{"formula": "Mo₃Pt", "sg": "Pm3̄n", "case": "with the lattice vectors of Nb₃Pt", "xc": "DFT-PBEsol", "remark": "doubtful: the average over energy may be far from the value at the Fermi level itself, and can even change the other way", "density of states within about 0.2 eV of the Fermi level [states/eV per atom]": 1.208}
{"formula": "moly disulfide", "sg": "R3̄m", "xc": "rVV10+SOC", "density of states within about 0.2 eV of the Fermi level [states/eV per atom]": 0.462}
{"formula": "CdZr₂Al", "sg": "P4/mmm", "xc": "DFT-r2SCAN", "density of states within about 0.2 eV of the Fermi level [states/eV per atom]": 0.669, "mean Fermi velocity [10⁵ m/s]": 3.934, "shear modulus (Hill average) [GPa]": 47.52, "Young's modulus (Hill average) [GPa]": 122.7, "elastic constant C11 [GPa]": 141.4, "elastic constant C12 [GPa]": 87.29}
{"formula": "SFWO", "sg": "Fm3̄m", "xc": "DFT-r2SCAN", "density of states within about 0.2 eV of the Fermi level [states/eV per atom]": 0.175, "spin polarisation near the Fermi level [%]": -100, "largest spin moment on one atom [μB]": 3.772, "experiment": "Sr2FeWO6 (P21/c): ordered moment 3.86 μB (for Fe, 10 K, neutron powder diffraction)"}
{"formula": "Mg₂In", "sg": "I4/mmm", "xc": "optB88-vdW", "remark": "doubtful", "density of states within about 0.2 eV of the Fermi level [states/eV per atom]": 0.388}
{"formula": "PtNiAgAl₃", "sg": "P4mm", "xc": "DFT-HSE06", "density of states within about 0.2 eV of the Fermi level [states/eV per atom]": 0.222}
{"formula": "V₄NiPd", "sg": "Cmmm", "case": "-3% (001) biaxial strain", "xc": "DFT-PBEsol", "density of states within about 0.2 eV of the Fermi level [states/eV per atom]": 1.019, "energy relative to the unstrained cell [meV/atom]": 10.20, "mean in-plane stress, positive in tension [GPa]": -3.698}
{"formula": "C15 TaV2", "sg": "Fd-3m", "case": "+1.6% biaxial strain in the (111) plane", "xc": "DFT-PBEsol", "density of states within about 0.2 eV of the Fermi level [states/eV per atom]": 1.437, "energy relative to the unstrained cell [meV/atom]": 3.612, "mean in-plane stress, positive in tension [GPa]": 3.013}
{"formula": "CoSiN2", "sg": "P63/mmc", "case": "on the lattice of CoCN2", "xc": "SCAN", "density of states within about 0.2 eV of the Fermi level [states/eV per atom]": 0.539}
{"formula": "Ti₄CuAg", "sg": "P4/mmm", "xc": "DFT-HSE06", "density of states within about 0.2 eV of the Fermi level [states/eV per atom]": 0.384}
{"formula": "TaHfMo4", "sg": "P-3m1", "case": "on the lattice of TaNbMo4", "xc": "optB88-vdW", "density of states within about 0.2 eV of the Fermi level [states/eV per atom]": 0.702}
{"formula": "Ca₂La₄Sn₂AsN", "sg": "I4/mmm", "xc": "DFT (LDA)", "density of states within about 0.2 eV of the Fermi level [states/eV per atom]": 0.645}
{"formula": "VRuIr₆", "sg": "P4/mmm", "xc": "OFR2", "density of states within about 0.2 eV of the Fermi level [states/eV per atom]": 0.866}
{"formula": "VNbCN", "sg": "I4₁md", "xc": "optB88-vdW", "density of states within about 0.2 eV of the Fermi level [states/eV per atom]": 0.674}
{"formula": "PdPt2As2", "sg": "R-3m", "case": "on the lattice of PdPt2Sb2", "xc": "DFT-PBEsol", "density of states within about 0.2 eV of the Fermi level [states/eV per atom]": 0.435}
{"formula": "Mo₂RuNi", "sg": "Pmm2", "xc": "HISS", "density of states within about 0.2 eV of the Fermi level [states/eV per atom]": 0.658, "mean Fermi velocity [10⁵ m/s]": 4.556}